DFT results

* intermetallic Rh2NiIn3 [P-3m1], (10-10) slab, 3.9 Å thick: PET-OMat-S (machine-learned potential) (remark: doubtful: this method may have relaxed the cell to another structure than the given one) surface formation energy 1.1 J m⁻²
* ordered In0.5Ga0.5P0.25As0.75 [Amm2], aluminum atom occupying an indium lattice site (Al_In), sublattice concentration 1/8: CAM-B3LYP theoretical largest energy gap near the Fermi level 3.257 eV, theoretical electronic gap between occupied and empty levels 3.257 eV
* intermetallic Mn3Fe, film, in (0001) orientation,, ~12 Å slab cut parallel to {0001} of the hexagonal parent structure, with Ni occupying the outermost Fe sites: HISS theoretical electronic band gap 0.0 eV
* SiO2 [C2/c], niobium atom occupying a silicon lattice site (Nb_Si) (site 1 of 2), sublattice concentration 1/18: RS-DDH (remark: doubtful) theoretical largest energy gap near the Fermi level 5.274 eV; vs experiment: undoped SiO2 (phase not stated): band gap = 9.0 eV (indirect)
* cesium lithium yttrium iodide Cs2LiYI6 [Fm-3m], neutral antisite yttrium on the lithium sublattice (Y_Li), supercell size: 40 atoms: r2SCAN meta-GGA average outward displacement of the defect's nearest neighbors 0.022 Å, maximum displacement of a host atom from its unrelaxed position 0.090 Å
* intermetallic TiTa2NbMo4 [R-3m], (11-20) slab, 9.0 Å thick: r2SCAN+SOC theoretical electronic band gap 0.0 eV
* intermetallic CaLa, film, in (110) orientation,, thickness ≈ 10 Å, indexed as {100} in the underlying cubic cell, Li substituted for the outermost Ca: DFT (PBEsol) electron work function 2.9 eV
* tin oxide Sn3O4 [P21/c], gold atom occupying a tin lattice site (Au_Sn) (3-fold site), sublattice concentration 1/12: r2SCAN+rVV10 a-axis length 7.635 Å, lattice parameter b 4.834 Å, c lattice constant 5.800 Å, average of the 3 shortest interatomic distances from the doping site 2.395 Å, per-atom volume change ΔV/V_0 -5.348 %
* Cu3O2F2 [P21/c], (010) slab, 9.0 Å thick: r2SCAN meta-GGA surface formation energy 0.8 J m⁻²
* potassium manganese fluoride KMnF3, film, in (100) orientation,, ~9 Å thick, outermost F replaced by Cl: DFT (PBEsol) E_vac − E_CBM 3.6 eV
* Cu2Sb-type MnAlGe [P4/nmm], Ni substituting for Ge, 12.5% Ni: PBEsol+DMFT largest lasting magnetic moment of any d shell in the paramagnetic regime 2.061 Bohr magnetons, largest unscreened (instantaneous) d-shell local moment 2.644 Bohr magnetons
* IrBiTe [P213], (001) surface, 13.0 Å film: DFT (PBEsol) surface formation energy 1.0 J m⁻²
* barium titanium oxide BaTiO3 [C2221]: AM05 (remark: doubtful: it includes the strain energy of another functional's geometry) ΔE_f -3.2 eV/atom; vs experiment: BaTiO3 (P4mm): formation enthalpy = -1660 kJ/mol (298 K, Barin's thermochemical tables)
* MnCo3 [P-6m2], (11-20) surface, 6.1 Å film: DFT (PBEsol) (remark: doubtful: the cells may differ in a second way, such as a distortion that only some of them made, so their differences needn't come from the stated change) net spin moment 2.0 μ_B/atom
* intermetallic TiVWMn [F-43m], lithium atom occupying a manganese lattice site (Li_Mn), sublattice concentration 1/8: HSE06 hybrid DFT density of states within about 0.4 eV of the Fermi energy 0.975 states/eV per atom
* intermetallic Ba2Zn3GaSn4 [P-4m2]: r2SCAN+SOC density of states within about 0.4 eV of the Fermi energy 0.270 states/eV per atom